Calculated properties

Q: What does GGA-PBEsol give for WGeSi [I4mm] (biaxial ε∥ = +1.5%, (001) plane)?
A: The volume is 14.5 Å³/atom.

Q: What does GGA-PBEsol give for the indium gallium aluminum nitride In3Ga2AlN6 [P3m1] (uniaxially strained by +3% along [11-20]) (remark: doubtful: the gap is so narrow that the bands may be crossed or inverted)?
A: The calculated smallest direct gap is 0.114 eV.

Q: What does revTPSS give for W3Ta [P2/m]?
A: The volume is 16.2 Å³/atom.

Task: estimate the PET-OMAD-S (machine-learned potential) result for La2Zr2O7 [Fd-3m] (-2.4% uniaxial strain along [001]).
Answer: volume 14.3 Å³/atom
When unstrained La2Zr2O7 (Fd-3m) is measured, the volume is 14.35 Å³/atom (diffraction).

Task: estimate the GGA-PBEsol result for a sheet of KGaSSe.
Answer: density of states within about 0.2 eV of the Fermi level 1.214 states/eV per atom

Q: What does GGA-PBEsol give for AsVTe4 [Cmmm] (at a pressure of 0.5 GPa)?
A: The net moment is 0.15 μB/atom.

Q: What does GGA-PBE give for Y3Sc4N7 [R-3m] (R-3m order with 43% unlike pairs)?
A: The density is 5.011 g/cm³, the mean distance to the nearest neighbour is 2.326 Å, the lattice constant a is 3.317 Å and the lattice constant c is 56.82 Å.

Task: estimate the LDA result for Sr2CoVO6 [P4/mmm].
Answer: density of states within about 0.2 eV of the Fermi level 0.433 states/eV per atom, spin polarisation near the Fermi level -59.85 % and largest spin moment on one atom 1.488 μB

Q: What does GGA-PBE give for HfNbRu2O8 [C2/m]?
A: The volume is 11.6 Å³/atom.

Task: estimate the WC result for the lithium indium germanide LiIn2Ge2 [I4_1/amd].
Answer: energy of formation 0.03 eV/atom

Task: estimate the r²SCAN result for the scandium titanium iron oxide Sc2TiFeO6 [Amm2].
Answer: volume 16.5 Å³/atom

Task: estimate the r²SCAN+rVV10 result for the cadmium copper oxide CdCuO2 [P4/nmm].
Answer: density 6.927 g/cm³, mean distance to the nearest neighbour 2.050 Å, lattice constant a 3.944 Å, lattice constant c 6.410 Å and mean distance from the Cu site to its 4 nearest neighbours 1.998 Å

Q: What does HSE give for a sheet of As3In2GaSe6Te3 (remark: doubtful)?
A: The electron affinity is 4.08 eV.

Q: What does r²SCAN give for the tungsten molybdenum rhenium sulfide WMo2ReS8 [Pmm2]?
A: The density of states within about 0.4 eV of the Fermi level is 0.226 states/eV per atom.

Q: What does GGA-PBEsol give for the mercury zinc oxide HgZnO2 [P3m1]?
A: The energy of formation is -0.81 eV/atom.

Q: What does Stillinger-Weber (force field) give for Hg2SSe [Pmn21]?
A: The volume is 26.6 Å³/atom.

Task: estimate the PET-OMat-S (machine-learned potential) result for Te-I (biaxial ε∥ = +2%, (0001) plane).
Answer: energy relative to the unstrained cell 1.480 meV/atom and mean in-plane stress, positive in tension 0.294 GPa

Q: What does revPBE give for In2SbP [P-4m2]?
A: The energy of formation is -0.15 eV/atom.

Q: What does SCAN give for the bismuth antimonide BiSb [R3m] (uniaxially strained by +4.5% along [0001])?
A: The volume is 33.3 Å³/atom.

Task: estimate the PET-OMAD-S (machine-learned potential) result for the indium gallium nitride In3Ga4N7 [R3m].
Answer: elastic constant C44 57.51 GPa

Task: estimate the GGA-PBE result for ZrTi3O8 [Cm] (+1.6% biaxial strain in the (100) plane) (remark: doubtful).
Answer: mean electron mass 2.45 m_e

Q: What does GGA-PBEsol give for the zinc hafnium tin oxide Zn2HfSnO6 [R3] (at a pressure of 16 GPa) (remark: without LO-TO splitting)?
A: The top optical phonon is 785 cm-1.

Q: What does GGA-PBE give for LaPO4 [Cmcm]?
A: The energy of formation is -2.69 eV/atom.
Measurements on LaPO4 (P21/c) find a formation enthalpy of -1994 kJ/mol, or -3.445 eV/atom (powder, 298 K, oxide melt solution calorimetry).

Task: estimate the r²SCAN result for a sheet of TiHfS2Se2 (+2.4% uniaxial strain along the shortest lattice vector, other dimensions fixed).
Answer: energy relative to the unstrained cell 4.890 meV/atom and uniaxial stress, positive in tension 1.809 N/m

Q: What does GGA-PBEsol give for the W-Ir-Co-Ni compound WIrCoNi [Pmmm]?
A: The density of states within about 0.2 eV of the Fermi level is 0.728 states/eV per atom and the mean Fermi velocity is 2.547 10⁵ m/s.

Q: What does GGA-PBE give for NiAs-type MnTe?
A: The mean Fermi velocity is 2.919 10⁵ m/s and the largest spin moment on one atom is 3.858 μB.
Measurements on it find an ordered moment of 5 μB (NiAs type, for Mn).

Task: estimate the GGA-PBE result for Dy3Co6Sn5 [Immm].
Answer: energy of formation -0.35 eV/atom

Q: What does PET-OMAD-S+D3(BJ) (machine-learned potential) give for HfAsI [P3m1] (biaxial ε∥ = -1%, (0001) plane)?
A: The energy relative to the unstrained cell is 1.778 meV/atom and the mean in-plane stress, positive in tension is -1.145 GPa.

Task: estimate the MACE-MPA-0 (machine-learned potential) result for the Ta-Mo compound TaMo [Cmmm] (biaxial ε∥ = -0.8%, (001) plane).
Answer: volume 16.7 Å³/atom

Task: estimate the GGA-PBEsol result for the Zr-Ni compound Zr2Ni [I4/mcm] (at a pressure of 6 GPa).
Answer: density of states within about 0.2 eV of the Fermi level 0.971 states/eV per atom and melting point 1396 K
Measurements on Zr2Ni (CuAl2 type (C16), I4/mcm) at ambient pressure find a melting point of 1440 K.

Q: What does GGA-PBE give for the scandium indium nitride Sc4InN5 [I4/mmm]?
A: The energy of formation is -1.44 eV/atom.

Task: estimate the GGA-PBEsol result for the Pd-Cu-Sn compound Pd5CuSn6 [P-3m1] (remark: without LO-TO splitting).
Answer: top optical phonon 217 cm-1